Q: What does GW (G₀W₀@PBE) give for B2AsSb (space group P-4m2)?
A: The computed minimum direct energy gap is 1.383 eV.

Task: estimate the HSE06@PBE result for HfSiO4 (space group P2).
Answer: computed minimum direct energy gap 6.405 eV

Task: estimate the HSE06@PBE result for Ga3Al4PAs6 (space group Cm) (+2% biaxial strain in the (100) plane, other dimensions held).
Answer: computed minimum direct energy gap 1.504 eV

Task: estimate the GGA-PBE result for Hf3Si3N8 (space group P31c).
Answer: computed minimum direct energy gap 2.540 eV

Q: What does PBE0@PBE give for BiIn2GaSe6 (space group R3)?
A: The computed minimum direct energy gap is 2.099 eV.

Q: What does HSE give for BaSrTi2O6 (space group Pmm2) (+0.8% uniaxial strain along [001])?
A: The computed minimum direct energy gap is 3.662 eV.
When BaSrTi2O6 (alloy, Pm-3m) is measured, the smallest direct gap is 3.96 eV (film, optical transmittance).

Task: estimate the B3LYP result for HfTiSi2C4 (space group P3m1) (+3% biaxial strain in the (0001) plane).
Answer: computed minimum direct energy gap 2.490 eV

Task: estimate the GGA-PBE result for monoclinic NaOH (space group P21/m) (+1.5% biaxial strain in the (010) plane).
Answer: computed minimum direct energy gap 3.000 eV